First-principles data

We ran MACE-MPA-0 (machine-learned potential) on SnSi₃ (space group P3m1) and found that its elastic constant C44 is 28.42 GPa.
When HfTaVC₂ (space group R3m) is calculated with PET-OMat-S (machine-learned potential), the elastic constant C44 is 123.0 GPa, the Poisson's ratio (Hill average) is 0.249, the longitudinal speed of sound in a polycrystal is 5.858 km/s, the transverse speed of sound in a polycrystal is 3.385 km/s and the elastic Debye temperature is 480.3 K.
We ran PET-OMAD-S (machine-learned potential) on Nb3Mo3PtAl (space group R3) and found that its elastic constant C44 is 111.2 GPa.
When rock-salt TaC (space group Fm-3m) is calculated with PBEsol, the elastic constant C44 is 183.8 GPa, the Poisson's ratio (Hill average) is 0.228, the longitudinal speed of sound in a polycrystal is 6.693 km/s, the transverse speed of sound in a polycrystal is 3.974 km/s and the elastic Debye temperature is 589.8 K. In experiments on it, the C44 is 190 GPa (B1, single crystal, neutron data), the Poisson's ratio is 0.24 (experiment of Brown et al. 1966) and the Debye temperature is 590 K (rock salt, powder, calorimetric, specific heat).
We ran MACE-MPA-0 (machine-learned potential) on InAg₇O₄ (space group R-3m) (remark: doubtful: it relaxed to a cell whose proportions differ from the given one's by over 8%) and found that its elastic constant C44 is 1.40 GPa, its Poisson's ratio (Hill average) is 0.487, its longitudinal speed of sound in a polycrystal is 2.396 km/s, its transverse speed of sound in a polycrystal is 0.383 km/s and its elastic Debye temperature is 48.83 K.
We ran MACE-MPA-0 (machine-learned potential) on RbBiRu₂O₆ (space group P4/mmm) and found that its elastic constant C44 is 59.51 GPa, its Poisson's ratio (Hill average) is 0.338, its longitudinal speed of sound in a polycrystal is 5.571 km/s, its transverse speed of sound in a polycrystal is 2.758 km/s and its elastic Debye temperature is 394.1 K.
When Nb2WMo2 (space group R-3m) is calculated with PET-OMAD-S (machine-learned potential), the elastic constant C44 is 87.87 GPa, the Poisson's ratio (Hill average) is 0.345, the longitudinal speed of sound in a polycrystal is 5.281 km/s, the transverse speed of sound in a polycrystal is 2.568 km/s and the elastic Debye temperature is 339.4 K.
When FeMn₂Ni (space group P4/mmm) is calculated with SevenNet-l3i5 (machine-learned potential) (remark: not the ground state; doubtful: it relaxed to a cell whose proportions differ from the given one's by over 8%), the elastic constant C44 is 162.3 GPa, the Poisson's ratio (Hill average) is 0.435, the longitudinal speed of sound in a polycrystal is 7.608 km/s, the transverse speed of sound in a polycrystal is 2.572 km/s and the elastic Debye temperature is 393.9 K.